Simulation summary

| crystal | symmetry | case | theory | volume [Å³/atom] | observed |
|---|---|---|---|---|---|
| tetragonal TiCoGa₅ | P4/mmm, no. 123 | - | r²SCAN+rVV10 | 15 | - |
| monoclinic Ba₂GeP₂ | P2₁/c, no. 14 | - | r²SCAN+rVV10 | 29 | - |
| orthorhombic GdMn₂O₅ | - | - | r²SCAN | 11 | volume 11.14 Å³/atom (diffraction) |
| monoclinic LiV₁₅C₈ | Cm, no. 8 | - | r²SCAN | 11 | - |
| tetragonal C3S | I4/mcm, no. 140 | - | r²SCAN | 12 | Ca3SiO5 (Cm): volume 13.36 Å³/atom (diffraction) |
| cubic Y₄As₃ | I4̄3d, no. 220 | - | r²SCAN | 24 | - |
| orthorhombic distrontium silicide | Pnma, no. 62 | - | r²SCAN | 33 | volume 33.35 Å³/atom (diffraction) |
| RaCu | P63/mmc | - | r²SCAN+rVV10 | 37 | - |
| hexagonal ScMnGe | P6̄2m, no. 189 | - | r²SCAN | 17 | - |
| Li2Ba5W3O15 | P63mc | - | r²SCAN+rVV10 | 13 | volume 13.64 Å³/atom (diffraction) |
| monoclinic Ag₈NiSn₃Te₄S₈ | Cm, no. 8 | - | r²SCAN+rVV10 | 26 | - |
| orthorhombic BaSn₂O₅ | Pnma, no. 62 | - | HSE | 15 | - |
| monoclinic Na₂AlRhO₄ | C2/m, no. 12 | - | r²SCAN | 10 | - |
| hexagonal CrNb₄S₈ | P6₃/mmc, no. 194 | - | r²SCAN | 18 | - |
| hexagonal CaAuBi | P6₃mc, no. 186 | - | r²SCAN+rVV10 | 26 | CaAuBi (F-43m): volume 26.80 Å³/atom (diffraction) |
| Ca7ZnTa32O88 | P312 | no spin | r²SCAN | 13 | - |
| cubic Zr₆Ru₇Al₁₆ | Fm3̄m, no. 225 | - | r²SCAN | 16 | - |
| hexagonal Ni₄InSb | P6̄m2, no. 187 | - | r²SCAN | 14 | - |
| Ag3Hg2Ga3Te8 | P-4 | - | r²SCAN+rVV10 | 31 | - |
| CoSbTe | P2/m | - | r²SCAN+rVV10 | 21 | - |
| orthorhombic Rb₂SiSb₂ | Ibam, no. 72 | - | r²SCANh | 39 | - |
| orthorhombic terbium manganite | Pnma, no. 62 | - | r²SCAN | 11 | volume 11.43 Å³/atom (diffraction) |
| HfNiPb | F-43m | no spin | r²SCAN | 19 | - |
| trigonal Li₃Ni₄Al₂ | P3̄m1, no. 164 | - | r²SCAN | 11 | - |